DFT results

crystal, symmetry, system, experimental value, functional, remark, result
C4O6, #14, -, -, r2SCAN+D3(BJ), -, cell volume per atom 10.9 Å³ per atom
LaAu4Sn, #216, -, -, r²SCAN, -, formation enthalpy -0.48 eV per atom
CdBiP, #5, -, -, PBEsol, -, cell volume per atom 26.8 Å³ per atom
AuNCO, R-3, -, -, LDA, doubtful, directionally averaged hole effective mass (harmonic mean) 3.068 m0
InAlSb2, #160, -, -, PBEsol, -, average electron effective mass 0.03 m0
spinel Y2CdS4, -, -, -, r²SCAN, -, cell volume per atom 25.4 Å³ per atom
Sb3Te4, #176, -, -, r²SCAN, -, DOS near EF (about ±0.4 eV) 0.506 states/eV per atom
FeNi2Te4, C2/m, -, -, PBEsol, -, DOS near EF (about ±0.2 eV) 0.807 states/eV per atom; electron spin polarization in an energy window around EF -9.24 %; largest on-site spin moment 0.352 Bohr magnetons
TaAlW2Mo2, #139, -, -, LDA, -, DOS near EF (about ±0.4 eV) 0.849 states/eV per atom
LiCoC2O6, R-3, -, -, PET-OMat-S (machine-learned potential), -, cell volume per atom 8.9 Å³ per atom
pyrite-type platinum(IV) oxide, -, (111) plane strained biaxially by +1.2%, "PtO2 (P-3m1): band gap = 1.3 eV (film, optical)", mBEEF, -, calculated E_gap 0.00 eV
V5MnFe4, #123, -, -, PBEsol, -, lowest Γ-point phonon frequency excluding acoustic modes (imaginary reported as negative) 73.28 cm^-1
Sc4PdAg3, #123, -, -, r²SCAN, -, second-order elastic constant C33 119.2 GPa; second-order elastic constant C44 42.64 GPa; ν (Hill average) 0.346; longitudinal sound velocity vl (polycrystalline) 4.620 km/s; transverse sound velocity vt of the polycrystalline aggregate 2.239 km/s; elastic Debye temperature θD 278.9 K
MgYRh2Sn2, #164, using the MgYRh2Ge2 cell parameters, -, MS0, -, DOS near EF (about ±0.2 eV) 0.385 states/eV per atom
MgLa2Te4, #166, -, -, r2SCAN+rVV10, -, formation enthalpy -1.49 eV per atom
rutile TiO2, P42/mnm, -, "formation enthalpy = -943.9 kJ/mol (298 K, CODATA review of thermochemical data)", RPA@r2SCAN, -, formation enthalpy -3.19 eV per atom
BaSrFe2O6, P4/mmm, +2.25% shear strain between [001] and [100], -, r²SCAN, -, average nearest-neighbor distance ⟨dNN⟩ 2.087 Å; shortest Ba–neighbor distance in the first coordination shell 2.748 Å; d_max from Ba to its first coordination shell 2.824 Å
BaGeAs2O8, #12, -, -, AM05, doubtful: it includes the strain energy of another functional's geometry, formation enthalpy -1.64 eV per atom
Co2CuIn2, #139, uniaxial strain ε = +2.4% along [100], -, r²SCAN, -, DOS near EF (about ±0.2 eV) 0.646 states/eV per atom; electron spin polarization in an energy window around EF -66.45 %; largest on-site spin moment 1.767 Bohr magnetons
Pb4SSeTe2, Imm2, -, -, GFN1-xTB (tight binding), -, cell volume per atom 27.9 Å³ per atom
C20H20F6O4PS12, #2, under 6 GPa, -, vdW-DF2, -, DOS near EF (about ±0.4 eV) 0.060 states/eV per atom
palmierite-type strontium orthovanadate, -, -, "optical gap = 3.85 eV (rhombohedral, fundamental absorption boundary, optical absorption)", HSE06, -, calculated E_gap 5.37 eV
Nb10Pb7, #162, -, -, r2SCAN-L, -, calculated E_gap 0.00 eV
C2H4Sb4, #9, under 3 GPa, -, r2SCAN+D3(BJ), -, calculated E_gap 0.00 eV
ScAl2Ga2N5, #119, "+1% equibiaxial strain in (001), other strain components zero", -, LAK, -, calculated lowest direct bandgap 3.279 eV
YScAu2Ge2, #156, -, -, r²SCAN, -, cell volume per atom 19.8 Å³ per atom
NaCuHgSiS4, #82, -, -, LDA, -, directionally averaged hole effective mass (harmonic mean) 1.402 m0; GH 15.94 GPa; aggregate Young's modulus Y (VRH) 44.54 GPa; second-order elastic constant C11 89.53 GPa; second-order elastic constant C12 64.59 GPa
Ag4SiCO6, Pm, -, -, r²SCAN, -, calculated lowest direct bandgap 1.149 eV
CaMg2S3, #15, -, -, DD-r2SCANH, -, calculated E_gap 4.90 eV
CS2, P42/mnm, -, -, LDA, -, average electron effective mass 0.83 m0
CaGe2S3, #164, -, -, r²SCAN, -, K0 66 GPa
MgCd6S7, R3m, -, -, HSE06, -, calculated lowest direct bandgap 2.348 eV